Q: What does AFQMC give for KI (Fm-3m) (at the r2SCAN+rVV10 geometry) (remark: in a supercell of 8 atoms, carried to the infinite crystal by the RPA)?
A: The volume is 42.7 Å³ per atom.
Measurements on it find a volume of 43.78 Å³/atom (diffraction).

Task: estimate the vdW-DF-cx result for BaMgF4 (Cmc2_1).
Answer: volume 14.6 Å³ per atom
In experiments on it, the volume is 14.43 Å³/atom (10 K, diffraction).